Calculated properties

Within GGA-PBEsol, BaScCuTe3 (Cmcm, No. 63) is found to have a formation energy of -1.17 eV per atom. Within rVV10, ordered TiS2Br1.5Cl0.5 (P1, No. 1) is found to have a calculated smallest direct gap of 0.835 eV. Within PBEsol+SOC, Cs2RuClBr5 (I4mm, No. 107) is found to have a density of states within about 0.2 eV of the Fermi level of 0.647 states/eV per atom, a largest spin moment on one atom of 1.343 μB and a largest orbital moment on one atom, in size of 0.259 μB. Within r²SCAN, Au2HgGeTe4 (I-42m, No. 121) (+1% uniaxial strain along [100]) is found to have a lowest optical phonon at the zone centre (negative if imaginary) of 11.07 cm⁻¹. Within DFT-LDA, V3Mo5 (Im-3m, No. 229) is found to have a volume of 14.0 Å³ per atom. AgF (P63/mmc, No. 194) (-1.2% biaxial strain in the (0001) plane) was studied in r²SCAN, where its energy relative to the unstrained cell equals 0.609 meV/atom and its mean in-plane stress, positive in tension equals -0.593 GPa. Within r²SCAN, Ti2Sn3C5 (R3m, No. 160) (remark: without LO-TO splitting) is found to have a highest zone-center phonon frequency of 727 cm⁻¹. Within MACE-MPA-0 (machine-learned potential), SnPb3Ge4Si4 (P1, No. 1) is found to have a transverse speed of sound in a polycrystal of 1.705 km/s and an elastic Debye temperature of 190.1 K. LaRh2Si2N (I4/mmm) (+3% biaxial strain in the (100) plane) was studied in GGA-PBEsol, where its volume equals 16.0 Å³ per atom. MgO (P63/m) was studied in B1WC, where its calculated band gap equals 4.71 eV. As measured, MgO (Fm-3m) has a band gap of 7.8 eV. Within r2SCAN+D3(BJ), SnBr2I2 (C2/c, No. 15) (at 3 GPa) (remark: without LO-TO splitting) is found to have a highest zone-center phonon frequency of 268 cm⁻¹. Within r²SCAN, YInO3 (Pnma, No. 62) (+1.6% biaxial strain in the (010) plane, other dimensions held) (remark: without LO-TO splitting) is found to have a highest zone-center phonon frequency of 592 cm⁻¹. Measurements on unstrained YInO3 (P63cm) find a highest zone-centre phonon of 611 cm⁻¹ (powder, 295 K, Raman). LiICl2 (P63/mmc, No. 194) was studied in GGA-PBEsol (remark: doubtful), where its mean electronic relative permittivity equals 4.078 and its long-wavelength refractive index (mean over directions) equals 2.019. Ti2WNi (Fm-3m, No. 225) was studied in DFT-LDA (remark: without LO-TO splitting), where its highest zone-center phonon frequency equals 285 cm⁻¹. Sn4Ge (I4/m) was studied in MACE-MPA-0 (machine-learned potential) (remark: doubtful: the cells may differ in a second way, such as a distortion that only some of them made, so their differences needn't come from the stated change), where its highest zone-centre vibration of the computed cell equals 105.1 cm⁻¹. CsAgC2 (P4/mmm, No. 123) was studied in HSE, where its calculated band gap equals 3.47 eV. Within r²SCAN, AgSbO2 (C2/c, No. 15) is found to have a lowest optical phonon at the zone centre (negative if imaginary) of 43.37 cm⁻¹, a mean electronic relative permittivity of 5.416 and a long-wavelength refractive index (mean over directions) of 2.327. Within GGA-PBEsol, Hf2Co (I4/mcm, No. 140) is found to have a density of states within about 0.2 eV of the Fermi level of 1.054 states/eV per atom, a shear modulus (Hill average) of 33.00 GPa, a Young's modulus (Hill average) of 91.92 GPa, an elastic constant C11 of 197.1 GPa, an elastic constant C12 of 174.8 GPa and an elastic constant C13 of 83.92 GPa. PtFe2 (Fm-3m, No. 225) was studied in GGA-PBEsol, where its net magnetic moment equals 2.16 μB per atom. Within GGA-PBEsol, Ti4RuPd (P4/mmm, No. 123) (-3% biaxial strain in the (001) plane, other dimensions held) (remark: without LO-TO splitting) is found to have a highest zone-center phonon frequency of 350 cm⁻¹. Within BEEF-vdW, KAgH3 (I4/mmm) is found to have a formation energy of 0.06 eV per atom. YFI2 (P63/mmc) was studied in vdW-DF3-opt1 (remark: without LO-TO splitting), where its highest zone-center phonon frequency equals 290 cm⁻¹. Mo8CrW (P-1) was studied in HSE, where its formation energy equals 0.14 eV per atom. TiAg2 (I4/mmm, No. 139) was studied in PBEsol+SOC (remark: doubtful: it includes the strain energy of another functional's geometry), where its energy relative to the P4/nmm structure equals 59.62 meV/atom. RbGaAsH (P3m1) (on the lattice of RbAlAsH) was studied in HSE, where its calculated smallest direct gap equals 1.728 eV. Within GGA-PBEsol, CuScBiCrO6 (Cm, No. 8) is found to have a density of states within about 0.4 eV of the Fermi level of 0.356 states/eV per atom, a spin polarisation near the Fermi level of 74.95 % and a largest spin moment on one atom of 1.544 μB. Within HSE, Y2O3 (R-3c, No. 167) is found to have a volume of 14.5 Å³ per atom. In experiments on Y2O3 (Ia-3), the volume is 14.87 Å³/atom (diffraction). ZrMo2O8 (C2/m, No. 12) (+3.38% shear strain between [100] and [010]) was studied in rVV10, where its energy relative to the unstrained cell equals 2.158 meV/atom and its shear stress equals 1.345 GPa. In2Si2O7 (C2/m, No. 12) was studied in PET-OMAD-S (machine-learned potential), where its bulk modulus equals 158 GPa. Ca2VAsO7 (Cm, No. 8) (+1% uniaxial strain along [100]) was studied in HSE06+BSE, where its binding energy of the lowest direct exciton equals 2.577 eV, its energy of the lowest bright exciton equals 3.450 eV and its refractive index at 589 nm with excitons equals 1.871. K4SeSO6 (P3m1, No. 156) (-3% biaxial strain in the (0001) plane) was studied in r2SCAN+D3(BJ), where its energy relative to the unstrained cell equals 6.988 meV/atom and its mean in-plane stress, positive in tension equals -2.107 GPa. Within GGA-PBEsol, YTiInGa (F-43m) (remark: not the ground state) is found to have a density of states within about 0.2 eV of the Fermi level of 1.089 states/eV per atom, a mean Fermi velocity of 2.338 10⁵ m/s, a spin polarisation near the Fermi level of 52.68 %, an elastic constant C11 of 59.43 GPa, an elastic constant C12 of 90.08 GPa and an elastic constant C44 of 32.35 GPa.